Simulation summary

With MS2, we obtain for B2 Hf1 O5 (P2₁/c) a volume of 8.4 Å3/atom. Calculations on zircon-type YAsO₄ (I4₁/amd) with PBEsol yield a volume of 13.0 Å3/atom. Experiment gives it a volume of 12.40 Å³/atom (diffraction). Calculations on Al4 Ba1 Se7 (Pc) with r²SCAN-L yield a volume of 26.6 Å3/atom. Experimentally, Al4 Ba1 Se7 (Pc) has a volume of 25.32 Å³/atom (93 K, diffraction). With B3LYP, we obtain for tetragonal Ta₅Si₃ a volume of 16.2 Å3/atom. When it is measured, the volume is 15.44 Å³/atom (diffraction). With BEEF-vdW, we obtain for thiospinel MnCr₂S₄ a volume of 18.8 Å3/atom. In the lab, it shows a volume of 18.45 Å³/atom (diffraction). With HSEsol, we obtain for Pd (Fm-3m) a volume of 14.5 Å3/atom. When it is measured, the volume is 14.71 Å³/atom (diffraction). Calculations on B6 Na3 O13 V1 (P2₁2₁2₁) with PBE (remark: it relaxed far from the starting structure) yield a volume of 11.2 Å3/atom. Measurements on it find a volume of 10.77 Å³/atom (273 K, diffraction). Calculations on I3 Zr1 (Pmmn) with HSE06+D3 yield a volume of 35.7 Å3/atom. As measured, I3 Zr1 (P63/mcm) has a volume of 37.78 Å³/atom (diffraction). Calculations on InF3 (R-3c) with r²SCAN+D3 yield a volume of 14.3 Å3/atom. In experiments on it, the volume is 15.19 Å³/atom (diffraction). With vdW-DF-cx, we obtain for CsLaP4O12 (P21) a volume of 16.4 Å3/atom. Experiment gives it a volume of 16.23 Å³/atom (293 K, diffraction). Calculations on IrO2 (P42/mnm) with RPBE yield a volume of 11.1 Å3/atom. In the lab, it shows a volume of 10.68 Å³/atom (diffraction). With optB86b-vdW, we obtain for hexagonal VB₂ a volume of 7.8 Å3/atom. In the lab, it shows a volume of 7.82 Å³/atom (diffraction). Calculations on orpiment (As2S3) (P21/c) with rev-vdW-DF2 yield a volume of 23.0 Å3/atom. When it is measured, the volume is 23.38 Å³/atom (diffraction). With revPBE, we obtain for Heusler Co₂TiAl a volume of 12.6 Å3/atom. With rev-vdW-DF2, we obtain for jadarite NaLiHSiB₃O₈ a volume of 9.9 Å3/atom. In the lab, NaLiHSiB3O8 (P21/c) shows a volume of 9.90 Å³/atom (298 K, diffraction). With PBEsol, we obtain for CaMgSiO₄ olivine a volume of 12.1 Å3/atom. In experiments on CaMgSiO4 (Pnma), the volume is 12.20 Å³/atom (diffraction).